Computed values

As measured, unstrained I2NbO (C2) has a highest zone-centre phonon of 612 cm⁻¹ (Raman). When I₂NbO (C2) (-3% uniaxial strain along [001], other dimensions held) is calculated with PBE+D3(BJ) (remark: without LO-TO splitting), the highest phonon wavenumber at q = 0 (without LO–TO splitting) is 430 1/cm.
When wurtzite InP is calculated with r2SCAN, the total energy per atom referenced to the zinc-blende (B3) structure is 5.37 meV atom⁻¹.